Crystal, Space group, System, Theory, Remark, Result, measured
Si2CGe, R3m, "(11-20) facet, thickness t = 8.4 Å", PBEsol, -, mean distance to the nearest neighbour 2.018 Å; distance between the film's outermost nuclei 8.273 Å; shortest distance between two atoms 1.831 Å, -
MgCd2Zn3O6, C2, "(100) surface, 10.1 Å film", PBE, -, electron affinity 4.7 eV, -
TaWSi2C4, P3m1, "neutral C vacancy (V_{C}) (next to 3 Ta and 1 W), simulation box of 32 atoms", PBE, -, mean outward shift of the defect site's first shell of neighbours -0.259 Å; largest shift of a host atom 0.294 Å, -
NiAgAl2, C2/m, -, EAM (force field), doubtful: it relaxed to a cell whose proportions differ from the given one's by over 8%, volume 15 Å³/atom, -
In3PSb2, Imm2, "(010) facet, thickness t = 20.1 Å", HSEsol, -, ionization potential 5.0 eV, -
yttrium(III) nitride (YN), P63/mmc, "O at the N position (O_{N}), 1 in every 24 substituted", PBEsol, -, substitution energy -3.0 eV, -
Mo6C5, C2/m, "(110) facet, thickness t = 13.3 Å", r2SCAN, -, work function 3.9 eV, -
Mg3H4O5, P-3m1, "Sb at the Mg position (Sb_{Mg}) (site 1 of 2), 1 in every 12 substituted", rev-vdW-DF2, -, net spin moment of the cell 1 μB; largest spin moment on one atom 0.272 μB, -
HfTiGe2O8, P-1, -, PBEsol, -, mean distance from Hf to its 6 nearest neighbours 2.056 Å, -
hcp Mg, P63/mmc, -, PET-MAD-S 1.6 (machine-learned potential), -, volume 23 Å³/atom, volume 23.79 Å³/atom (diffraction)
ordered Ba0.5Ca0.5F2, R-3m, -, PBE0@PBE, -, calculated band gap 9.4 eV, -
NiCu2Al, F-43m, "(110) facet, thickness t = 4.0 Å", PBE, -, density of states within about 0.2 eV of the Fermi level 0.491 states/eV per atom, -
HgZnSTe, R3m, "Li at the Hg position (Li_{Hg}), 1 in every 7 substituted", PBE, -, substitution energy -1.2 eV, -
Ga4AlB3N4As4, P3m1, -, r²SCAN+rVV10, doubtful: it includes the strain energy of another functional's geometry, energy of mixing from GaAlNAs and GaBNAs in the P3m1 structure 49.54 meV/atom, -
Mg2AlN2I, I-4m2, "Ga at the Mg position (Ga_{Mg}) (4-fold site), 1 in every 10 substituted", PBEsol, -, substitution energy 2.1 eV, -
SnGeSeTe, R3m, -, PBEsol, -, lattice constant a 4.181 Å; lattice constant c 20.89 Å, -